Computed values

Crystal	Space group	Case	Method	Result	measured
WSb2O6	C2/m	-	r2SCAN+rVV10	volume 13.9 Å³/atom	WSb2O6 (P-1): volume 14.04 Å³/atom (295 K, diffraction)
Sr2PdO3	Immm	-	GW (G₀W₀@r2SCAN)	calculated band gap 2.17 eV	-
intermetallic ScAuAl	P-62c	-	DFT-r2SCAN	formation energy -0.83 eV/atom	-
hafnium niobium carbide HfNbC2	R-3m	(10-14) face	DFT-r2SCAN	adsorption energy of H by r2SCAN -0.04 eV; adsorption energy of N by r2SCAN 0.10 eV; adsorption energy of H less that of N by r2SCAN -0.14 eV	-